DFT results

crystal & symmetry & system & method & volume per atom [A^3/atom] & experimental value \\
\hline
tetragonal La₅PSb₄ & I4/mmm & biaxial ε∥ = +2.4%, (001) plane & PET-OMat-S (machine-learned potential) & 35.1 & - \\
cubic PuGa₃ & Pm-3m & - & HSE06 hybrid DFT & 19.2 & - \\
tetragonal TiNi₄S₄ & I-42m & - & HSE12 & 15.4 & - \\
tetragonal MgCo₂Pd₉ & I4/mmm & - & PET-OMat-S (machine-learned potential) & 14.8 & - \\
triclinic C₁₂H₁₄N₄O₆Cd & P-1 & - & rVV10 & 9.7 & - \\
TaIr & Pm-3m & - & DFT-LDA & 15.9 & TaIr (Pmma): volume 15.47 Å³/atom (diffraction) \\
hexagonal NbFeSb & P6₃mc & - & DFT (PBEsol) & 16.6 & - \\
cubic Ta₁₂CoRh₃ & Fm-3 & - & PET-OMat-S (machine-learned potential) & 17.0 & - \\
ZrI2 & P-3m1 & - & r2SCAN+D3(BJ) & 31.1 & ZrI2 (P21/m): volume 31.61 Å³/atom (diffraction) \\
monoclinic Si₄Se₅S & C2/m & - & SevenNet-0 (machine-learned potential) & 20.9 & - \\
rhombohedral LiScHf₂O₆ & R3 & - & r2SCAN meta-GGA & 11.7 & - \\
monoclinic HfZrMo₄O₁₆ & Pm & biaxial ε∥ = -0.8%, (001) plane & r2SCAN meta-GGA & 17.8 & - \\
rhombohedral Mg₃Ga₂O₆ & R3m & - & HSE06 hybrid DFT & 11.0 & - \\
orthorhombic Cu₃In₂Bi & Amm2 & - & r2SCAN meta-GGA & 19.7 & - \\
orthorhombic LaNi₄Si & Cmmm & - & r2SCAN meta-GGA & 14.1 & - \\
Zr5Cu3 & P4/mmm & - & MACE-MPA-0 (machine-learned potential) & 19.1 & - \\